Relaxed structures from a DFT study of Mn on Ge's site in GeO2 (P3121)

They can include metastable forms and reference structures, such as a clean host or a free molecule. Learned potentials proposed many of the starting structures, and made any amorphous part.

A periodic cell (Ge23MnO48, net moment 3 μB), relaxed in HSE06:
72
Lattice="-4.9875 -8.6387 0 -9.9751 0 0 0 0 -11.3487" pbc="T T T"
Ge -11.107 -1.979 -11.325
Ge -6.137 -1.896 -11.332
O -4.24 -4.649 -10.865
O -6.795 -0.346 -10.854
O -9.22 -4.74 -10.823
O -1.729 -0.43 -10.815
O -13.66 -7.254 -10.065
O -8.743 -7.342 -9.988
O -6.246 -2.962 -9.957
O -11.223 -3.036 -9.943
Ge -5.224 -4.28 -9.473
Mn -7.794 -0.002 -9.458
Ge -2.73 0.001 -9.458
Ge -10.212 -4.359 -9.442
O -11.236 -5.676 -8.96
O -6.233 -5.604 -8.972
O -3.75 -1.299 -8.931
O -8.675 -1.385 -8.846
O -11.779 -8.295 -8.063
O -6.722 -8.205 -8.099
O -9.228 -3.991 -8.05
O -4.233 -3.898 -8.091
Ge -11.127 -6.743 -7.586
Ge -6.12 -6.659 -7.589
Ge -3.618 -2.365 -7.559
Ge -8.592 -2.471 -7.496
O -9.487 -6.97 -7.053
O -4.485 -6.896 -7.061
O -6.954 -2.704 -6.976
O -1.978 -2.6 -7.039
O -11.964 -6.064 -6.215
O -6.994 -6.03 -6.223
O -4.472 -1.718 -6.186
O -9.451 -1.783 -6.146
Ge -8.629 -6.285 -5.698
Ge -3.627 -6.271 -5.681
Ge -11.106 -1.963 -5.658
Ge -6.105 -1.964 -5.65
O -9.226 -4.738 -5.179
O -6.741 -0.426 -5.155
O -1.739 -0.418 -5.154
O -4.228 -4.73 -5.145
O -13.743 -7.344 -4.317
O -8.741 -7.337 -4.313
O -11.25 -3.024 -4.286
O -6.224 -2.993 -4.253
Ge -7.718 -8.636 -3.785
Ge -10.203 -4.32 -3.799
Ge -5.214 -4.316 -3.768
Ge -7.728 0 -3.783
O -11.21 -5.646 -3.317
O -6.256 -5.614 -3.279
O -3.748 -1.301 -3.259
O -8.752 -1.296 -3.249
O -11.729 -8.211 -2.412
O -6.729 -8.216 -2.413
O -9.218 -3.906 -2.421
O -4.239 -3.896 -2.387
Ge -11.092 -6.673 -1.918
Ge -6.116 -6.674 -1.906
Ge -8.613 -2.368 -1.884
Ge -3.639 -2.349 -1.871
O -9.459 -6.92 -1.382
O -4.463 -6.861 -1.415
O -6.975 -2.578 -1.351
O -2.005 -2.608 -1.342
O -11.941 -5.935 -0.591
O -6.966 -6.038 -0.525
O -9.471 -1.745 -0.503
O -4.499 -1.661 -0.518
Ge -3.603 -6.169 -0.068
Ge -8.606 -6.274 -0.008

A periodic cell (Ge23MnO48, charge -1, net moment 4 μB), relaxed in HSE06:
72
Lattice="-4.9875 -8.6387 0 -9.9751 0 0 0 0 -11.3487" pbc="T T T"
Ge -11.095 -2.022 -11.307
O -6.946 -0.386 -11.018
O -4.251 -4.581 -10.934
O -9.203 -4.748 -10.797
O -1.703 -0.462 -10.801
O -8.72 -7.351 -9.993
O -6.228 -2.932 -9.982
O -13.655 -7.051 -9.927
O -11.224 -3.088 -9.939
Mn -12.893 -8.638 -9.457
Ge -7.692 -8.638 -9.457
Ge -5.207 -4.245 -9.517
Ge -10.195 -4.393 -9.399
O -6.233 -5.551 -8.977
O -8.666 -1.585 -8.987
O -11.212 -5.709 -8.935
O -3.73 -1.288 -8.923
O -6.693 -8.174 -8.113
O -4.215 -3.889 -8.12
O -9.239 -4.053 -7.983
O -11.934 -8.251 -7.896
Ge -6.105 -6.616 -7.607
Ge -8.572 -2.493 -7.554
Ge -3.612 -2.364 -7.561
Ge -11.187 -6.767 -7.537
O -9.524 -6.996 -7.019
O -4.498 -6.873 -7.025
O -6.946 -2.727 -6.973
O -1.97 -2.586 -7.046
O -11.965 -5.956 -6.179
O -7.006 -6.019 -6.243
O -9.422 -1.788 -6.185
O -4.469 -1.726 -6.186
Ge -8.634 -6.296 -5.71
Ge -3.618 -6.243 -5.667
Ge -11.067 -1.966 -5.677
Ge -6.112 -1.956 -5.666
O -9.21 -4.752 -5.16
O -1.697 -0.424 -5.151
O -4.256 -4.714 -5.14
O -6.716 -0.419 -5.137
O -13.732 -7.334 -4.31
O -8.701 -7.341 -4.312
O -11.237 -3.031 -4.309
O -6.235 -2.975 -4.254
Ge -10.217 -4.343 -3.807
Ge -5.23 -4.295 -3.761
Ge -7.723 0 -3.783
Ge -2.692 0.001 -3.784
O -11.218 -5.667 -3.315
O -6.246 -5.609 -3.259
O -8.743 -1.304 -3.257
O -3.71 -1.299 -3.257
O -11.706 -8.22 -2.427
O -6.687 -8.213 -2.416
O -9.246 -3.923 -2.426
O -4.225 -3.885 -2.407
Ge -11.1 -6.683 -1.9
Ge -6.079 -6.673 -1.889
Ge -8.606 -2.395 -1.899
Ge -3.647 -2.342 -1.857
O -9.457 -6.915 -1.379
O -4.435 -6.853 -1.379
O -6.978 -2.682 -1.387
O -2.021 -2.62 -1.322
O -11.935 -5.911 -0.594
O -6.959 -6.053 -0.52
O -9.487 -1.768 -0.54
O -4.538 -1.64 -0.549
Ge -8.601 -6.274 -0.005
Ge -3.586 -6.143 -0.012
Ge -6.201 -1.871 -0.029

A periodic cell (Ge23MnO48, charge -2, net moment 5 μB), relaxed in HSE06 with forces of up to 0.12 eV/Å left:
72
Lattice="-4.9875 -8.6387 0 -9.9751 0 0 0 0 -11.3487" pbc="T T T"
Ge -8.611 -6.274 -11.344
Ge -3.713 -6.173 -11.314
Ge -11.05 -2.069 -11.275
O -6.706 -0.235 -11.067
O -4.324 -4.547 -10.987
O -1.673 -0.506 -10.806
O -9.204 -4.761 -10.748
O -8.665 -7.368 -10.001
O -11.301 -3.196 -9.971
O -6.225 -2.836 -9.996
O -14.035 -7.069 -9.936
Ge -5.249 -4.195 -9.554
Mn -12.887 -8.636 -9.457
Ge -2.637 0.001 -9.458
Ge -10.235 -4.442 -9.362
O -9.045 -1.566 -8.977
O -11.209 -5.804 -8.922
O -6.313 -5.441 -8.943
O -3.675 -1.271 -8.913
O -4.217 -3.876 -8.168
O -6.659 -8.131 -8.111
O -9.311 -4.09 -7.929
O -11.695 -8.401 -7.846
Ge -6.06 -6.569 -7.641
Ge -8.7 -2.463 -7.601
Ge -3.623 -2.365 -7.571
Ge -11.091 -6.871 -7.518
O -4.448 -6.841 -7.073
O -9.407 -6.949 -7.015
O -7.043 -2.693 -7.05
O -2.004 -2.624 -6.997
O -11.897 -6.015 -6.175
O -6.921 -5.995 -6.223
O -4.521 -1.731 -6.225
O -9.441 -1.837 -6.115
Ge -6.183 -1.941 -5.754
Ge -8.554 -6.253 -5.691
Ge -13.541 -6.25 -5.7
Ge -11.085 -2.006 -5.637
O -4.202 -4.716 -5.173
O -9.177 -4.746 -5.094
O -6.74 -0.428 -5.12
O -1.701 -0.448 -5.142
O -13.757 -7.344 -4.349
O -8.67 -7.322 -4.308
O -11.25 -3.072 -4.266
O -6.243 -2.992 -4.348
Ge -5.214 -4.28 -3.825
Ge -7.756 0.001 -3.783
Ge -2.691 0 -3.784
Ge -10.201 -4.359 -3.743
O -6.26 -5.569 -3.302
O -3.679 -1.319 -3.261
O -11.226 -5.649 -3.22
O -8.769 -1.294 -3.22
O -4.193 -3.892 -2.472
O -11.732 -8.209 -2.443
O -6.69 -8.191 -2.425
O -9.19 -3.921 -2.394
Ge -6.097 -6.634 -1.929
Ge -8.555 -2.387 -1.868
Ge -3.567 -2.386 -1.876
Ge -11.171 -6.698 -1.812
O -4.453 -6.804 -1.45
O -6.911 -2.621 -1.392
O -9.509 -6.91 -1.34
O -1.935 -2.646 -1.343
O -6.993 -6.016 -0.57
O -4.42 -1.688 -0.553
O -12.032 -5.944 -0.517
O -9.437 -1.798 -0.494
Ge -6.105 -1.766 -0.049

A periodic cell (Ge23MnO48, charge +3, net moment 2 μB), relaxed in HSE06 with forces of up to 0.15 eV/Å left:
72
Lattice="-4.9875 -8.6387 0 -9.9751 0 0 0 0 -11.3487" pbc="T T T"
Ge -8.652 -6.292 -11.343
O -9.251 -4.73 -10.887
O -1.798 -0.384 -10.87
O -4.19 -4.774 -10.746
O -6.748 -0.48 -10.704
O -8.804 -7.341 -9.966
O -6.267 -3.084 -9.955
O -11.23 -2.954 -9.969
O -13.605 -7.417 -9.948
Ge -10.223 -4.283 -9.524
Ge -2.775 -0.006 -9.463
Ge -5.218 -4.357 -9.375
Mn -7.681 -0.016 -9.446
O -11.258 -5.576 -8.963
O -8.617 -1.249 -8.959
O -6.223 -5.687 -8.938
O -3.803 -1.306 -8.938
O -11.738 -8.171 -8.199
O -9.184 -3.884 -8.167
O -6.742 -8.267 -8.097
O -4.239 -3.903 -8.024
Ge -6.126 -6.739 -7.55
Ge -11.067 -6.546 -7.556
Ge -3.622 -2.347 -7.551
Ge -8.581 -2.445 -7.467
O -9.461 -6.916 -7.076
O -1.972 -2.568 -7.054
O -6.92 -2.548 -7.065
O -4.475 -6.96 -7.047
O -11.979 -6.078 -6.188
O -6.969 -6.06 -6.183
O -9.471 -1.664 -6.226
O -4.444 -1.675 -6.158
Ge -3.658 -6.287 -5.664
Ge -8.617 -6.236 -5.694
Ge -1.129 -1.954 -5.672
Ge -6.085 -1.923 -5.644
O -9.268 -4.707 -5.208
O -4.229 -4.723 -5.168
O -6.761 -0.398 -5.176
O -1.698 -0.394 -5.102
O -13.751 -7.316 -4.268
O -8.805 -7.313 -4.32
O -11.245 -2.997 -4.296
O -6.261 -3.011 -4.299
Ge -2.88 -0.043 -3.905
Ge -12.725 -8.633 -3.785
Ge -10.219 -4.305 -3.788
Ge -5.22 -4.307 -3.81
O -11.238 -5.612 -3.268
O -6.236 -5.638 -3.281
O -8.781 -1.283 -3.268
O -3.828 -1.278 -3.205
O -6.703 -8.214 -2.482
O -11.728 -8.243 -2.405
O -9.202 -3.908 -2.433
O -4.287 -3.921 -2.378
Ge -11.053 -6.717 -1.947
Ge -8.646 -2.355 -1.904
Ge -3.629 -2.398 -1.873
Ge -6.077 -6.561 -1.845
O -9.419 -6.968 -1.407
O -6.995 -2.57 -1.372
O -1.981 -2.587 -1.394
O -4.479 -6.965 -1.314
O -11.883 -6.118 -0.502
O -6.984 -6.085 -0.48
O -9.47 -1.696 -0.513
O -4.474 -1.739 -0.485
Ge -13.529 -6.219 -0.055
Ge -6.083 -2.097 -0.003
Ge -1.146 -1.917 -0.017

A periodic cell (Ge23MnO48, charge +3), relaxed in DD-RSH-CAM with forces of up to 0.13 eV/Å left:
72
Lattice="-4.9875 -8.6387 0 -9.9751 0 0 0 0 -11.3487" pbc="T T T"
O -9.26 -4.782 -10.864
O -1.768 -0.402 -10.809
O -4.149 -4.816 -10.671
O -6.718 -0.582 -10.587
O -13.499 -7.534 -10.071
O -8.754 -7.349 -9.989
O -6.232 -3.15 -10.023
O -11.172 -2.938 -10.004
Ge -10.201 -4.254 -9.552
Mn -7.624 -0.002 -9.461
Ge -2.761 0 -9.458
Ge -5.213 -4.385 -9.362
O -6.181 -5.704 -8.913
O -11.22 -5.49 -8.892
O -3.763 -1.294 -8.93
O -8.507 -1.113 -8.852
O -11.711 -8.056 -8.332
O -9.141 -3.821 -8.242
O -6.761 -8.236 -8.103
O -4.276 -3.857 -8.048
Ge -3.631 -2.337 -7.566
Ge -6.147 -6.745 -7.535
Ge -11.043 -6.409 -7.488
Ge -8.597 -2.526 -7.333
O -9.5 -6.875 -7.011
O -4.52 -6.938 -7.015
O -2.023 -2.593 -7.03
O -6.958 -2.53 -6.987
O -12.052 -6.097 -6.195
O -7.013 -6.055 -6.222
O -9.559 -1.689 -6.25
O -4.487 -1.691 -6.22
Ge -1.21 -1.942 -5.668
Ge -8.599 -6.279 -5.634
Ge -3.704 -6.303 -5.64
Ge -6.054 -1.937 -5.6
O -9.265 -4.753 -5.196
O -4.251 -4.778 -5.102
O -6.747 -0.444 -5.137
O -1.782 -0.424 -5.141
O -13.716 -7.358 -4.298
O -8.736 -7.339 -4.302
O -11.211 -3.018 -4.338
O -6.202 -3.036 -4.3
Ge -7.735 -8.636 -3.784
Ge -10.208 -4.302 -3.811
Ge -5.219 -4.333 -3.755
Ge -7.714 0.001 -3.782
O -11.189 -5.602 -3.269
O -8.724 -1.282 -3.266
O -3.745 -1.298 -3.268
O -6.221 -5.616 -3.227
O -9.241 -3.86 -2.463
O -11.736 -8.192 -2.427
O -6.77 -8.21 -2.427
O -4.276 -3.881 -2.371
Ge -11.041 -6.699 -1.967
Ge -6.195 -6.694 -1.898
Ge -3.608 -2.355 -1.934
Ge -8.689 -2.338 -1.924
O -7.062 -2.55 -1.37
O -9.472 -6.945 -1.349
O -4.569 -6.947 -1.317
O -2.022 -2.581 -1.345
O -11.944 -6.106 -0.579
O -4.512 -1.759 -0.559
O -7.009 -6.047 -0.533
O -9.504 -1.704 -0.548
Ge -3.608 -6.111 -0.232
Ge -6.052 -2.232 -0.08
Ge -8.618 -6.302 0
Ge -1.158 -1.895 -0.031

A periodic cell (Ge23MnO48, charge +3), relaxed in DD-RSH-CAM with forces of up to 0.32 eV/Å left:
72
Lattice="-4.9875 -8.6387 0 -9.9751 0 0 0 0 -11.3487" pbc="T T T"
Ge -11.099 -1.967 -11.311
O -7.203 -0.723 -11.038
O -9.212 -4.793 -10.82
O -4.201 -4.554 -10.827
O -1.662 -0.448 -10.74
O -13.382 -7.089 -10.231
O -8.738 -7.385 -10.024
O -6.232 -3.001 -9.975
O -11.133 -3.018 -9.943
Ge -7.698 -8.624 -9.451
Ge -10.189 -4.362 -9.497
Mn -7.849 -0.007 -9.454
Ge -5.192 -4.279 -9.422
O -6.105 -5.642 -8.97
O -11.211 -5.65 -8.939
O -3.752 -1.236 -8.907
O -8.473 -1.534 -8.688
O -6.68 -8.173 -8.137
O -9.193 -4.077 -8.096
O -4.227 -3.829 -8.098
O -12.045 -7.991 -7.887
Ge -6.085 -6.669 -7.582
Ge -3.637 -2.307 -7.563
Ge -11.087 -6.432 -7.428
Ge -8.575 -2.783 -7.205
O -4.455 -6.888 -7.042
O -2.022 -2.54 -7.05
O -9.551 -6.936 -6.948
O -6.95 -2.812 -6.785
O -6.994 -6.029 -6.281
O -12.055 -5.863 -6.179
O -9.526 -1.787 -6.234
O -4.529 -1.679 -6.237
Ge -8.565 -6.285 -5.661
Ge -1.193 -1.941 -5.679
Ge -3.674 -6.249 -5.628
Ge -6.052 -1.984 -5.532
O -9.18 -4.71 -5.259
O -4.302 -4.76 -5.081
O -6.77 -0.488 -5.11
O -1.728 -0.416 -5.139
O -11.246 -3.051 -4.377
O -13.7 -7.357 -4.33
O -8.645 -7.305 -4.292
O -6.096 -2.946 -4.123
Ge -10.209 -4.324 -3.907
Ge -7.676 -8.63 -3.777
Ge -7.727 -0.004 -3.762
Ge -5.196 -4.33 -3.683
O -11.098 -5.721 -3.478
O -3.676 -1.306 -3.27
O -6.231 -5.6 -3.203
O -8.732 -1.282 -3.21
O -9.337 -3.899 -2.493
O -11.771 -8.15 -2.404
O -6.71 -8.217 -2.414
O -4.191 -3.918 -2.32
Ge -11.037 -6.645 -2.042
Ge -6.164 -6.691 -1.884
Ge -8.701 -2.421 -1.935
Ge -3.616 -2.333 -1.904
O -9.503 -6.929 -1.352
O -7.104 -2.827 -1.403
O -4.526 -6.85 -1.318
O -2.049 -2.566 -1.267
O -11.926 -5.776 -0.81
O -4.637 -1.689 -0.641
O -7.002 -6.079 -0.523
O -9.463 -1.796 -0.507
Ge -3.57 -5.842 -0.365
Ge -6.154 -2.241 -0.148
Ge -8.618 -6.31 -0.016

A periodic cell (Ge23MnO48, charge +2, net moment 1 μB), relaxed in DD-RSH-CAM with forces of up to 0.13 eV/Å left:
72
Lattice="-4.9875 -8.6387 0 -9.9751 0 0 0 0 -11.3487" pbc="T T T"
Ge -8.624 -6.299 -11.342
O -9.262 -4.792 -10.831
O -6.728 -0.523 -10.752
O -1.746 -0.429 -10.796
O -4.16 -4.795 -10.681
O -13.627 -7.47 -10.066
O -8.734 -7.362 -9.994
O -6.23 -3.09 -10.016
O -11.189 -2.988 -10.005
Ge -10.215 -4.292 -9.505
Ge -2.739 -0.005 -9.453
Ge -5.23 -4.339 -9.384
Mn -7.58 -0.123 -9.404
O -6.187 -5.664 -8.912
O -11.232 -5.55 -8.903
O -3.744 -1.289 -8.916
O -8.653 -1.231 -8.871
O -11.693 -8.112 -8.182
O -9.191 -3.842 -8.186
O -6.744 -8.21 -8.108
O -4.275 -3.85 -8.062
Ge -3.633 -2.339 -7.557
Ge -6.14 -6.713 -7.539
Ge -11.076 -6.54 -7.523
Ge -8.616 -2.425 -7.46
O -9.498 -6.883 -7.015
O -4.511 -6.912 -7.025
O -2.026 -2.589 -7.02
O -6.987 -2.538 -7.011
O -12.026 -6.076 -6.204
O -7.012 -6.06 -6.216
O -9.541 -1.704 -6.241
O -4.509 -1.709 -6.219
Ge -3.668 -6.296 -5.655
Ge -1.179 -1.952 -5.669
Ge -8.612 -6.282 -5.65
Ge -6.093 -1.962 -5.632
O -9.242 -4.764 -5.16
O -4.245 -4.783 -5.106
O -6.742 -0.458 -5.134
O -1.774 -0.441 -5.137
O -13.706 -7.36 -4.314
O -8.73 -7.35 -4.314
O -11.203 -3.021 -4.331
O -6.205 -3.046 -4.31
Ge -10.2 -4.303 -3.802
Ge -5.213 -4.332 -3.762
Ge -7.713 -0.005 -3.788
Ge -2.747 -0.007 -3.79
O -11.192 -5.596 -3.261
O -3.739 -1.302 -3.256
O -6.206 -5.62 -3.221
O -8.715 -1.283 -3.248
O -11.734 -8.184 -2.435
O -6.769 -8.209 -2.431
O -9.239 -3.86 -2.448
O -4.255 -3.891 -2.387
Ge -11.054 -6.691 -1.957
Ge -6.192 -6.699 -1.893
Ge -3.62 -2.361 -1.916
Ge -8.657 -2.347 -1.907
O -7.04 -2.576 -1.357
O -4.575 -6.96 -1.289
O -9.483 -6.935 -1.344
O -2.027 -2.59 -1.339
O -11.957 -6.074 -0.588
O -4.512 -1.757 -0.557
O -7.015 -6.056 -0.533
O -9.507 -1.714 -0.548
Ge -3.612 -6.119 -0.202
Ge -6.092 -2.091 -0.045
Ge -1.151 -1.932 -0.017

A periodic cell (Ge23MnO48, charge +1, net moment 2 μB), relaxed in DD-RSH-CAM:
72
Lattice="-4.9875 -8.6387 0 -9.9751 0 0 0 0 -11.3487" pbc="T T T"
O -9.232 -4.78 -10.821
O -1.75 -0.438 -10.802
O -4.204 -4.826 -10.747
O -6.726 -0.502 -10.725
O -13.628 -7.426 -10.015
O -8.722 -7.359 -10.005
O -6.212 -3.086 -10.002
O -11.182 -2.995 -10.009
Ge -10.191 -4.285 -9.493
Mn -7.665 -0.002 -9.458
Ge -2.73 0 -9.458
Ge -5.203 -4.354 -9.423
O -6.193 -5.644 -8.906
O -11.201 -5.55 -8.912
O -3.732 -1.282 -8.913
O -8.646 -1.208 -8.895
O -11.707 -8.138 -8.196
O -9.19 -3.811 -8.171
O -6.741 -8.199 -8.111
O -4.245 -3.859 -8.094
Ge -11.098 -6.593 -7.565
Ge -3.631 -2.347 -7.565
Ge -6.138 -6.699 -7.548
Ge -8.601 -2.353 -7.522
O -9.513 -6.897 -7.027
O -4.523 -6.912 -7.01
O -2.022 -2.58 -7.023
O -6.99 -2.54 -7.017
O -9.525 -1.7 -6.25
O -12.019 -6.078 -6.231
O -7.025 -6.064 -6.225
O -4.507 -1.73 -6.22
Ge -8.628 -6.292 -5.669
Ge -3.652 -6.293 -5.662
Ge -1.156 -1.954 -5.679
Ge -6.102 -1.963 -5.65
O -9.249 -4.78 -5.151
O -4.238 -4.783 -5.112
O -6.731 -0.457 -5.13
O -1.757 -0.449 -5.13
O -13.691 -7.36 -4.322
O -8.722 -7.361 -4.331
O -11.193 -3.026 -4.341
O -6.213 -3.049 -4.328
Ge -7.714 -8.637 -3.784
Ge -10.2 -4.311 -3.795
Ge -5.212 -4.326 -3.771
Ge -7.699 0 -3.783
O -11.199 -5.591 -3.241
O -6.201 -5.613 -3.224
O -8.7 -1.281 -3.244
O -3.732 -1.277 -3.239
O -9.228 -3.856 -2.453
O -11.719 -8.181 -2.437
O -6.745 -8.187 -2.437
O -4.262 -3.854 -2.415
Ge -11.089 -6.675 -1.918
Ge -6.141 -6.685 -1.885
Ge -8.639 -2.347 -1.903
Ge -3.64 -2.343 -1.899
O -9.494 -6.909 -1.348
O -4.536 -6.942 -1.312
O -7.03 -2.566 -1.335
O -2.038 -2.574 -1.34
O -11.977 -6.097 -0.55
O -9.51 -1.728 -0.556
O -7.009 -6.06 -0.541
O -4.527 -1.735 -0.544
Ge -13.587 -6.285 -0.042
Ge -8.619 -6.292 -0.003
Ge -6.11 -2.046 -0.003
Ge -1.15 -1.939 -0.018

A periodic cell (Ge23MnO48, net moment 3 μB), relaxed in DD-RSH-CAM with forces of up to 0.13 eV/Å left:
72
Lattice="-4.9875 -8.6387 0 -9.9751 0 0 0 0 -11.3487" pbc="T T T"
Ge -11.118 -1.998 -11.325
Ge -6.146 -1.921 -11.333
O -9.218 -4.792 -10.792
O -4.237 -4.694 -10.835
O -1.727 -0.481 -10.781
O -6.789 -0.407 -10.811
O -13.617 -7.261 -10.095
O -8.701 -7.372 -10.023
O -11.183 -3.064 -9.978
O -6.206 -2.99 -9.99
Ge -5.203 -4.28 -9.472
Mn -7.79 -0.002 -9.458
Ge -2.709 0.001 -9.458
Ge -10.192 -4.358 -9.443
O -11.196 -5.648 -8.927
O -6.194 -5.575 -8.937
O -3.71 -1.27 -8.896
O -8.633 -1.377 -8.816
O -11.773 -8.233 -8.107
O -6.718 -8.154 -8.133
O -9.226 -3.946 -8.08
O -4.23 -3.847 -8.123
Ge -11.135 -6.717 -7.584
Ge -6.131 -6.64 -7.589
Ge -3.629 -2.345 -7.559
Ge -8.6 -2.461 -7.497
O -9.531 -6.945 -7.02
O -4.531 -6.872 -7.024
O -2.025 -2.579 -7.007
O -6.998 -2.688 -6.941
O -7.038 -6.05 -6.258
O -12.01 -6.083 -6.247
O -9.495 -1.812 -6.181
O -4.518 -1.74 -6.219
Ge -8.637 -6.302 -5.698
Ge -3.638 -6.287 -5.679
Ge -11.116 -1.984 -5.659
Ge -6.115 -1.983 -5.649
O -9.222 -4.786 -5.15
O -4.224 -4.78 -5.109
O -6.739 -0.476 -5.123
O -1.735 -0.47 -5.12
O -13.7 -7.371 -4.349
O -8.697 -7.365 -4.348
O -11.209 -3.054 -4.32
O -6.181 -3.021 -4.284
Ge -7.697 -8.636 -3.784
Ge -10.18 -4.321 -3.801
Ge -5.191 -4.315 -3.765
Ge -7.707 0 -3.783
O -11.167 -5.619 -3.285
O -6.216 -5.585 -3.245
O -8.711 -1.268 -3.217
O -3.705 -1.274 -3.224
O -9.213 -3.857 -2.457
O -11.726 -8.162 -2.445
O -6.725 -8.164 -2.447
O -4.234 -3.847 -2.417
Ge -11.102 -6.655 -1.919
Ge -6.127 -6.654 -1.905
Ge -8.624 -2.351 -1.887
Ge -3.647 -2.332 -1.87
O -4.507 -6.833 -1.38
O -9.505 -6.898 -1.35
O -7.021 -2.559 -1.32
O -2.049 -2.587 -1.307
O -7.012 -6.06 -0.558
O -11.986 -5.952 -0.626
O -4.543 -1.687 -0.551
O -9.517 -1.768 -0.54
Ge -3.611 -6.18 -0.068
Ge -8.618 -6.293 -0.009

A periodic cell (Ge23MnO48, charge -1, net moment 4 μB), relaxed in DD-RSH-CAM with forces of up to 0.19 eV/Å left:
72
Lattice="-4.9875 -8.6387 0 -9.9751 0 0 0 0 -11.3487" pbc="T T T"
Ge -11.103 -2.039 -11.305
O -6.943 -0.437 -11.007
O -4.253 -4.619 -10.908
O -9.204 -4.802 -10.762
O -1.697 -0.512 -10.763
O -8.678 -7.382 -10.029
O -13.617 -7.067 -9.967
O -11.179 -3.116 -9.97
O -6.193 -2.954 -10.022
Ge -7.67 -8.638 -9.457
Ge -5.193 -4.239 -9.52
Mn -7.882 0.001 -9.456
Ge -10.181 -4.399 -9.397
O -11.177 -5.687 -8.895
O -6.189 -5.523 -8.946
O -8.629 -1.57 -8.948
O -3.689 -1.257 -8.887
O -6.686 -8.124 -8.151
O -4.216 -3.835 -8.155
O -9.241 -4.016 -8.009
O -11.93 -8.2 -7.906
Ge -6.113 -6.598 -7.61
Ge -3.625 -2.345 -7.562
Ge -11.194 -6.743 -7.525
Ge -8.586 -2.488 -7.548
O -9.565 -6.97 -6.979
O -4.542 -6.847 -6.992
O -2.018 -2.565 -7.012
O -6.995 -2.713 -6.934
O -7.047 -6.039 -6.282
O -12.007 -5.971 -6.198
O -9.469 -1.815 -6.215
O -4.516 -1.751 -6.218
Ge -8.636 -6.311 -5.706
Ge -3.628 -6.26 -5.666
Ge -11.08 -1.986 -5.679
Ge -6.124 -1.978 -5.662
O -9.203 -4.8 -5.13
O -4.25 -4.764 -5.103
O -6.718 -0.472 -5.106
O -1.692 -0.476 -5.117
O -13.688 -7.361 -4.343
O -8.654 -7.368 -4.346
O -11.196 -3.061 -4.343
O -6.192 -3.005 -4.283
Ge -10.192 -4.343 -3.81
Ge -5.205 -4.296 -3.757
Ge -7.702 0 -3.783
Ge -2.668 0.001 -3.784
O -11.176 -5.637 -3.286
O -6.206 -5.579 -3.224
O -8.701 -1.278 -3.224
O -3.665 -1.271 -3.223
O -11.707 -8.167 -2.459
O -9.239 -3.874 -2.463
O -6.682 -8.162 -2.45
O -4.218 -3.837 -2.436
Ge -11.111 -6.661 -1.904
Ge -6.093 -6.653 -1.887
Ge -8.617 -2.378 -1.901
Ge -3.65 -2.326 -1.861
O -7.02 -2.667 -1.369
O -9.504 -6.89 -1.347
O -4.482 -6.825 -1.349
O -2.061 -2.599 -1.283
O -7.007 -6.074 -0.554
O -11.984 -5.925 -0.634
O -9.531 -1.793 -0.573
O -4.58 -1.666 -0.59
Ge -8.614 -6.293 -0.005
Ge -3.599 -6.149 -0.018
Ge -6.208 -1.895 -0.041

A periodic cell (Ge23MnO48, charge -2, net moment 5 μB), relaxed in DD-RSH-CAM with forces of up to 0.10 eV/Å left:
72
Lattice="-4.9875 -8.6387 0 -9.9751 0 0 0 0 -11.3487" pbc="T T T"
Ge -8.623 -6.294 -11.345
Ge -3.721 -6.174 -11.323
Ge -11.054 -2.091 -11.27
O -6.723 -0.285 -11.08
O -4.323 -4.575 -10.969
O -1.67 -0.561 -10.77
O -9.204 -4.817 -10.713
O -8.618 -7.399 -10.042
O -14.001 -7.068 -9.958
O -11.243 -3.216 -9.986
O -6.191 -2.854 -10.028
Ge -5.228 -4.187 -9.56
Mn -12.87 -8.637 -9.457
Ge -2.612 0.001 -9.457
Ge -10.215 -4.45 -9.356
O -9.012 -1.567 -8.955
O -11.175 -5.785 -8.889
O -6.255 -5.421 -8.929
O -3.629 -1.238 -8.872
O -4.216 -3.82 -8.204
O -6.655 -8.076 -8.146
O -9.309 -4.061 -7.948
O -11.713 -8.35 -7.833
Ge -6.064 -6.547 -7.646
Ge -8.708 -2.463 -7.592
Ge -3.635 -2.345 -7.57
Ge -11.104 -6.843 -7.505
O -9.451 -6.914 -6.982
O -4.485 -6.805 -7.045
O -7.083 -2.67 -7.017
O -2.053 -2.603 -6.96
O -6.96 -6.007 -6.266
O -4.565 -1.753 -6.257
O -11.937 -6.022 -6.194
O -9.485 -1.876 -6.141
Ge -13.552 -6.262 -5.698
Ge -8.556 -6.263 -5.693
Ge -6.193 -1.956 -5.749
Ge -11.099 -2.03 -5.635
O -9.176 -4.793 -5.064
O -4.207 -4.765 -5.137
O -6.749 -0.481 -5.09
O -1.692 -0.5 -5.108
O -13.716 -7.369 -4.381
O -6.199 -3.013 -4.377
O -8.612 -7.345 -4.346
O -11.217 -3.101 -4.292
Ge -5.197 -4.279 -3.822
Ge -7.742 0 -3.783
Ge -2.661 0 -3.784
Ge -10.184 -4.36 -3.745
O -6.228 -5.54 -3.276
O -11.183 -5.628 -3.191
O -8.73 -1.27 -3.187
O -3.623 -1.295 -3.223
O -11.739 -8.158 -2.475
O -6.681 -8.139 -2.458
O -4.191 -3.846 -2.502
O -9.194 -3.873 -2.43
Ge -6.111 -6.61 -1.931
Ge -8.566 -2.375 -1.869
Ge -3.57 -2.376 -1.874
Ge -11.18 -6.683 -1.817
O -4.498 -6.765 -1.424
O -6.951 -2.614 -1.373
O -9.553 -6.888 -1.308
O -1.975 -2.633 -1.3
O -12.072 -5.967 -0.55
O -7.041 -6.036 -0.607
O -4.465 -1.724 -0.586
O -9.475 -1.834 -0.522
Ge -6.117 -1.793 -0.061
